First-principles data

We ran r2SCAN on MgZn2O3 in P3m1 (+0.5% uniaxial strain along [0001]) and found that its calculated E$_{g}$ (direct) is 1.762 eV. In experiments on MgZn2O3 (alloy, P63mc), the band gap is 3.99 eV (film, optical transmission).

We ran PBEsol on B3 aluminium antimonide (ε_[001] = +3%, uniaxial) and found that its calculated E$_{g}$ (direct) is 1.295 eV. When unstrained AlSb (F-43m) is measured, the smallest direct gap is 2.2 eV.

We ran HSE06@PBE on ZnO in F-43m (at 4 GPa) and found that its calculated E$_{g}$ (direct) is 2.513 eV. Experiment gives ZnO (zinc blende, F-43m) at ambient pressure a band gap of 3.27 eV.

We ran GW (G₀W₀@PBE) on Mg2ZnO3 in I4/mmm and found that its calculated E$_{g}$ (direct) is 5.313 eV.

We ran rev-vdW-DF2 on Pb$_{2}$CdS$_{2}$Se in P-3m1, No. 164 and found that its calculated E$_{g}$ (direct) is 0.705 eV.

When rhombohedral BaTiO3 in R3m (+1% biaxial strain in the (0001) plane) is calculated with PBEsol, the calculated E$_{g}$ (direct) is 2.790 eV. When unstrained BaTiO3 (tetragonal, P4mm) is measured, the smallest direct gap is 3.13 eV (single crystal, 298 K, from k^2 extrapolation, optical absorption edge).

When zinc-blende beryllium monosulfide in F-43m, No. 216 (ε_[110] = -0.5%, uniaxial) is calculated with rSCAN, the calculated E$_{g}$ (direct) is 6.122 eV.

When NaNbS$_{2}$ in P6$_{3}$/mmc, No. 194 (ε_[0001] = -1.5%, uniaxial) is calculated with optB88-vdW, the calculated E$_{g}$ (direct) is 1.478 eV.

When zinc-blende ZnSe in F-43m (-1% biaxial strain in the (111) plane) is calculated with HSEsol, the calculated E$_{g}$ (direct) is 2.400 eV. In experiments on unstrained ZnSe (F-43m), the band gap is 2.69 eV (bulk, UV-Vis absorption).

When α-germanium(II) telluride in R3m, No. 160 (ε$_{biax}$ = +1% in the (0001) plane) is calculated with PBE0@PBE, the calculated E$_{g}$ (direct) is 1.550 eV.

When zinc-blende gallium(III) antimonide is calculated with PBE (remark: doubtful: the gap is so narrow that the bands may be crossed or inverted), the calculated E$_{g}$ (direct) is 0.064 eV. Experimentally, GaSb (F-43m) has a band gap of 0.72 eV (sphalerite, at Γ).

We ran GW (G₀W₀@PBE) on AlBP2 in R3m and found that its calculated E$_{g}$ (direct) is 2.303 eV.